DFT results

Crystal  Symmetry  Case  Theory  Remark  Theoretical minimum direct band gap [eV]  expt.
Na$_{5}$Cl$_{3}$Br$_{2}$ (1 0 0)  C2/m  thickness t = 9.1 Å  HSE06@PBE  -  5.568  -
NaBS$_{2}$ (0 1 0)  P2$_{1}$/c  thickness t = 8.2 Å  HSE06  -  3.263  -
BiAlS3  P3m1  sheet, 1 layer  HSEsol  -  2.618  -
BaYbPBr  R3m  (11-20) surface, 6.7 Å film  HSEsol  4f levels left out  1.335  -
K$_{2}$SiF$_{6}$  -  (110)-oriented film, approximately 12 Å thick  HSE06  -  8.733  -
LaYO$_{3}$  P3m1  -  HSE06@PBE  -  6.225  -
GaAl$_{2}$P$_{3}$ (11$\bar{2}$0)  P3m1  thickness t = 7.7 Å  PBEsol  -  1.449  -
zinc-blende ZnSe (1 1 0)  -  thickness t = 4.0 Å  PBE  -  2.627  bulk ZnSe (F-43m): band gap = 2.71 eV (298 K)
MgSnN$_{2}$ (11$\bar{2}$0)  R3m  thickness t = 6.8 Å  r2SCAN+rVV10  -  0.671  bulk MgSnN2 (alloy, Fm-3m): band gap = 2.3 eV
Tl3AsSe2S  Cm  (010) surface, 14.4 Å film  HSE06@PBE  -  1.609  -
In$_{2}$CTe (11$\bar{2}$0)  R3m  thickness t = 4.0 Å  PBE+D4  -  1.248  -
2H-SiC  P63mc  (10-10) surface, 5.4 Å film, hydrogen-capped  LDA  -  3.585  bulk SiC (3C, F-43m): smallest direct gap = 6.0 eV (298 K)
marcasite RuP$_{2}$  -  -  r²SCAN  -  1.160  -
MgCd$_{2}$ZnTe$_{4}$ (0 1 0)  Cm  thickness t = 4.6 Å  PBE0@PBE  -  3.624  -
LiPbOI (0 1 0)  C2/m  thickness t = 4.1 Å  HSE06@PBE  -  4.075  -
SrMg2N2  P-3m1  (11-20) surface, 3.6 Å film  HSE06  -  1.270  -